(La, Li) co-doped anatase TiO$_{2}$ (1 La_Ti + 1 Li_i in 8 f.u.), lowest arrangement found, stress-free, space group P1, the ideal anatase cell's axes a ≤ b by r2SCAN+rVV10 (remark: not checked against measurements) => lattice constant a 3.801 Å, length of lattice vector b 3.891 Å, cell parameter along the c axis 10.228 Å, cell volume per formula unit 37.81 Å^3, max(abs(α − 90°), abs(β − 90°), abs(γ − 90°)) 0.4 degrees
zinc blende AlN with Er on 50% of the cation sites, stress-free, one quasi-random Al24Er24N48 cell by DFT-LDA (remark: not checked against measurements) => a 4.727 Å
wurtzite GaN doped with 8.33% Sc on the cation sites, (0001) film at +1% biaxial strain, one quasi-random Ga44Sc4N48 cell by DFT (PBEsol) (remark: not checked against measurements) => a 3.242 Å, unit-cell edge c 5.165 Å
rocksalt-structured Ga$_{0.75}$Sc$_{0.25}$N with substitutional Lu at a cation fraction of 16.7%, stress-free, one quasi-random Ga28Sc12Lu8N48 cell by r2SCAN+rVV10 (remark: not checked against measurements) => a 4.394 Å
zinc-blende-type AlN alloyed with Mg and Ti at cation fractions of 16.7% and 16.7%, respectively, stress-free, one quasi-random Al32Mg8Ti8N48 cell by DFT-LDA (remark: not checked against measurements) => a 4.425 Å
wurtzite Al$_{0.75}$Sc$_{0.25}$N doped with 16.7% Ga on the cation sites, (0001) film at +1% biaxial strain, one quasi-random Al28Sc12Ga8N48 cell by r2SCAN meta-GGA (remark: not checked against measurements) => a 3.264 Å, unit-cell edge c 5.015 Å
Zn and V co-doped wurtzite AlN (25% and 12.5% of cation sites, respectively), stress-free, one quasi-random Al30Zn12V6N48 cell by DFT (PBEsol) (remark: not checked against measurements) => a 3.153 Å, unit-cell edge c 5.049 Å
wurtzite GaN with In on 8.33% of the cation sites, stress-free, one quasi-random Ga44In4N48 cell by DFT (PBEsol) (remark: not checked against measurements) => a 3.212 Å, unit-cell edge c 5.228 Å
wurtzite Al$_{0.67}$Sc$_{0.33}$N in which Zn replaces 4.17% of the cations and O replaces 4.17% of the anions, stress-free, one quasi-random Al30Sc16Zn2N46O2 cell by r2SCAN meta-GGA (remark: not checked against measurements) => a 3.277 Å, unit-cell edge c 4.983 Å
In and Y co-doped wurtzite AlN (12.5% and 12.5% of cation sites, respectively), stress-free, one quasi-random Al36In6Y6N48 cell by DFT-LDA (remark: not checked against measurements) => a 3.222 Å, unit-cell edge c 5.109 Å
Ca+Zr co-substituted rocksalt AlN (cation-site fractions: 4.17% Ca, 4.17% Zr), stress-free, one quasi-random Al44Ca2Zr2N48 cell by r2SCAN meta-GGA (remark: not checked against measurements) => a 4.113 Å
polar orthorhombic (Pca21) Hf0.5Zr0.5O2 with Sc on 6.25% of the cation sites and compensating vacancies on 1.56% of the O sites, (111) film at -2% biaxial strain, one quasi-random Hf15Zr15Sc2O63 cell by DFT-LDA (remark: not checked against measurements) => a 5.139 Å, unit-cell dimension along the b axis 4.959 Å, unit-cell edge c 5.003 Å
anatase TiO2 with 2 In for Ti and 2 Ta for Ti in 8 formula units, lowest arrangement found, stress-free, space group P-1, the ideal anatase cell's axes a ≤ b by DFT-LDA (remark: not checked against measurements) => lattice constant a 3.813 Å, length of lattice vector b 3.829 Å, cell parameter along the c axis 10.069 Å, cell volume per formula unit 36.74 Å^3, max(abs(α − 90°), abs(β − 90°), abs(γ − 90°)) 1.4 degrees
wurtzite AlN with Ca on 25% of the cation sites and Si on 25% of the cation sites, stress-free, one quasi-random Al24Ca12Si12N48 cell by DFT (PBEsol) (remark: not checked against measurements) => a 3.244 Å, unit-cell edge c 5.073 Å
perovskite SrTiO3 with 1 Ba for Sr in 4 formula units, (001) film at +3% biaxial strain, space group Pmm2, pseudocubic axes a ≤ b by r2SCAN+rVV10 (remark: not checked against measurements; for one orientation of the dopants; its symmetry isn't settled) => lattice constant a 4.042 Å, length of lattice vector b 4.042 Å, cell parameter along the c axis 3.843 Å, cell volume per formula unit 62.78 Å^3, mean interoctahedral B–X–B bond angle 170.6 degrees
cubic Li$_{2}$AuGa (space group F-43m, #216) by r2SCAN meta-GGA => lattice constant a 6.171 Å [experiment: a = 6.188 Å]
orthorhombic Pd$_{2}$Ga (space group Pnma, #62), axes b < a < c by r2SCAN meta-GGA => lattice constant a 5.541 Å, length of lattice vector b 4.054 Å, unit-cell edge length c 7.798 Å [experiment: a = 5.493, b = 4.064, c = 7.814 Å (diffraction, on the paper's own axes)]
wurtzite AlN with Sc on 25% of the cation sites, with the dopants filling adjacent basal planes in turn, stress-free, Al36Sc12N48 cell by DFT-LDA => a 3.173 Å, unit-cell edge c 5.078 Å
wurtzite AlN doped with 16.7% Y on the cation sites, (0001) film at +2% biaxial strain, one quasi-random Al40Y8N48 cell by r2SCAN+rVV10 (remark: not checked against measurements) => a 3.288 Å, unit-cell edge c 4.991 Å
(Al, H) co-doped anatase TiO$_{2}$ (1 Al_Ti + 1 H_i in 8 f.u.), lowest arrangement found, stress-free, space group P1, the ideal anatase cell's axes a ≤ b by r2SCAN+rVV10 (remark: not checked against measurements) => lattice constant a 3.760 Å, length of lattice vector b 3.768 Å, cell parameter along the c axis 9.486 Å, cell volume per formula unit 33.60 Å^3, max(abs(α − 90°), abs(β − 90°), abs(γ − 90°)) 0.3 degrees
Zr2NiAs2 (space group P63/mmc) by r2SCAN meta-GGA => lattice constant a 3.906 Å, unit-cell edge length c 13.251 Å
ZrNi4P2 (space group P42/mnm) by r2SCAN meta-GGA => lattice constant a 6.895 Å, unit-cell edge length c 3.546 Å
wurtzite ZnO doped with 33.3% Mg on the cation sites, (0001) film at +1% biaxial strain, one quasi-random Zn32Mg16O48 cell by DFT-LDA (remark: not checked against measurements) => a 3.237 Å, unit-cell edge c 5.058 Å
Ruddlesden–Popper (RP) compound Sr$_{3}$Zr$_{2}$O$_{7}$, (001) film at -2% biaxial strain, space group Cmc21, the ideal Ruddlesden-Popper cell's axes a ≤ b by DFT (PBEsol) (remark: not checked against measurements) => lattice constant a 4.021 Å, length of lattice vector b 4.021 Å, cell parameter along the c axis 21.204 Å, cell volume per formula unit 171.41 Å^3, mean interoctahedral B–X–B bond angle 154.8 degrees
Zr-doped layered hexagonal GaN with charge-compensating cation vacancies (Zr on 6.25%, vacancies on 2.08% of cation sites), layers held flat, stress-free, one quasi-random Ga44Zr3N48 cell by r2SCAN+rVV10 (remark: not checked against measurements) => a 3.323 Å, unit-cell edge c 4.741 Å
Ga-doped layered hexagonal Al$_{0.67}$Sc$_{0.33}$N (8.33% of cation sites, layers held flat), clamped to the wurtzite phase's (0001) plane at +1% biaxial strain, one quasi-random Al28Sc16Ga4N48 cell by DFT (PBEsol) (remark: not checked against measurements) => a 3.304 Å, unit-cell edge c 4.457 Å
Ca2InN (space group Cmcm), axes a < c < b by r2SCAN meta-GGA => lattice constant a 3.487 Å, length of lattice vector b 20.312 Å, unit-cell edge length c 4.965 Å [experiment: a = 3.532, b = 20.204, c = 4.969 Å (X-ray diffraction, on the paper's own axes)]
cubic Pt$_{7}$Cu (space group Fm-3m, #225) by r2SCAN meta-GGA => lattice constant a 7.8084 Å [experiment: a = 7.789 Å (kitagohaite, Ca7Ge type, powder XRD)]
polar orthorhombic (Pca21) HfO2 with Zr on 25% of the cation sites, with the dopants filling adjacent cation planes in turn, normal to the polar phase's c axis, stress-free, Hf24Zr8O64 cell by r2SCAN+rVV10 => a 5.240 Å, unit-cell dimension along the b axis 5.029 Å, unit-cell edge c 5.053 Å
wurtzite Al$_{0.83}$Sc$_{0.17}$N doped with 2.08% Y on the cation sites, stress-free, one quasi-random Al39Sc8YN48 cell by DFT-LDA (remark: not checked against measurements) => a 3.175 Å, unit-cell edge c 4.976 Å
180° domain wall parallel to (10-10) in Al$_{0.667}$Sc$_{0.167}$Ga$_{0.167}$N (wurtzite, P6_3mc), the zigzag inversion boundary IDB*, one random arrangement of 216 sites by r2SCAN+rVV10 => a (single domain) 3.189 Å, unit-cell edge c of a single domain 5.047 Å
polar orthorhombic (Pca21) Hf$_{0.5}$Zr$_{0.5}$O$_{2}$ with Ce on 12.5% of the cation sites, (001) film at -2% biaxial strain, one quasi-random Hf14Zr14Ce4O64 cell by r2SCAN+rVV10 (remark: not checked against measurements) => a 5.183 Å, unit-cell dimension along the b axis 4.991 Å, unit-cell edge c 5.197 Å